Compound; Symmetry; System; Method; Remark; Calculated band gap [eV]; expt.
Mg3Ir2Ag; -; thin (110)-oriented layer, thickness ≈ 11 Å, indices referred to the ordered cell, Au substituted for the outermost Ag; HSE06; -; 0.00; -
tetragonal FeIn2S4; No. 121; (101)-oriented surface, d_slab = 4.9 Å; HSE06; doubtful; 2.07; bulk FeIn2S4 (alloy, Fd-3m): band gap = 1.45 eV (80 K, optical transmission)
monoclinic Ti2CoIn; No. 12; (100)-oriented surface, d_slab = 12.3 Å; HSEsol; -; 0.00; -
trigonal AlGeTe3; No. 162; -; r²SCAN-L; -; 1.33; -
hexagonal ScIrSn; No. 189; (10-10)-oriented surface, d_slab = 19.5 Å; HSE06; -; 0.00; -
orthorhombic TiTa6W5; No. 71; (001)-oriented surface, d_slab = 13.6 Å; HSE06; -; 0.00; -
monoclinic ordered NbMo3.5W2.5; No. 6; -; r2SCAN; -; 0.00; -
monoclinic Ta2WGe3Si3; No. 5; (001)-oriented surface, d_slab = 19.8 Å; r²SCAN+D3(BJ); -; 0.00; -
rhombohedral ZnInAsSe; No. 160; -; CAM-B3LYP; -; 3.38; -
orthorhombic TaCo6Al5; No. 65; -; HSE06; -; 0.00; -
trigonal Sr3Bi2; No. 164; (11-20)-oriented surface, d_slab = 5.6 Å; HSE06; -; 0.80; -
trigonal Hf3S2SeTe3; No. 157; 2D sheet, layer count 3; r²SCAN+D3(BJ); doubtful: the gap is so narrow that the bands may be crossed or inverted; 0.13; -
monoclinic HfWS4; No. 4; (100)-oriented surface, d_slab = 11.3 Å; HSE06; doubtful: the gap is so narrow that the bands may be crossed or inverted; 0.06; -
tetragonal NaZnAsO4; No. 82; -; HSE06; -; 4.91; -
tetragonal CaIrPtSi2; No. 129; (100)-oriented surface, d_slab = 4.1 Å; HSE06; -; 0.00; -
rhombohedral SnLaBiPbO6; No. 146; -; r2SCAN; -; 2.15; -